A15 Zr3Au: theory against experiment

Superconducting temperature. Calculations give 2.7 K with Eliashberg theory (on r²SCAN's linear response, with PBEsol's spin-orbit correction), by isotropic Eliashberg theory, 3.5 K with PBEsol + SOC, by Allen and Dynes formula, 3.3 K with DFT (r2SCAN), 3.7 K with r²SCAN, by Allen and Dynes formula, 3.4 K with PBEsol + SOC, by McMillan's formula, 3.2 K with PBEsol + SOC and 3.6 K with r²SCAN, by McMillan's formula. Measurements give 0.9 K (A15, highest reported, composition may deviate from 3:1).

Volume. Calculations give 20.46 Å³/atom with OFR2, 20.18 Å³/atom with PET-OMAD-S (machine-learned potential), 20.78 Å³/atom with r²SCAN+D4, 20.56 Å³/atom with MS2, 19.92 Å³/atom with revPBE+D3, 19.7 Å³/atom with DFT (LDA), 20.89 Å³/atom with DFT (r2SCAN), 21.87 Å³/atom with LAK, 21.05 Å³/atom with DFT-PBE, 20.97 Å³/atom with PET-MAD (a learned potential that was trained on r²SCAN), at its own relaxed structure and not DFT's, 20.21 Å³/atom with DFT-PBEsol, 21.96 Å³/atom with BLYP, 20.84 Å³/atom with hybrid DFT (HSE06) and 20.83 Å³/atom with PBE0. Experiment gives 20.64 Å³/atom (diffraction).

Lattice constant a. Calculations give 5.482 Å with rev-vdW-DF2, 5.503 Å with PBE0, 5.401 Å with DFT (LDA), 5.448 Å with DFT-PBEsol, 5.506 Å with r²SCANh, 5.498 Å with r²SCAN+D4, 5.446 Å with AM05, 5.503 Å with hybrid DFT (HSE06), 5.524 Å with r²SCAN-L, 5.478 Å with optB86b-vdW, 5.51 Å with DFT (r2SCAN), 5.561 Å with rVV10, 5.522 Å with DFT-PBE and 5.422 Å with revPBE+D3. In the lab it is 5.482 Å (A15) and 5.486 Å (diffraction).

Band gap. Calculations give 0.00 eV with vdW-DF, 0.00 eV with DFT (r2SCAN), 0.00 eV with WC, 0.00 eV with DFT (LDA), 0.00 eV with DFT-PBEsol, 0.00 eV with HSE12s, 0.00 eV with hybrid DFT (HSE06), 0.00 eV with revTPSS, 0.00 eV with SCAN, 0.00 eV with rSCAN, 0.00 eV with OFR2, 0.00 eV with DFT-PBE, 0.00 eV with LDA (VWN) and 0.00 eV with vdW-DF-cx. Measurements give 0 eV (a metal, no gap).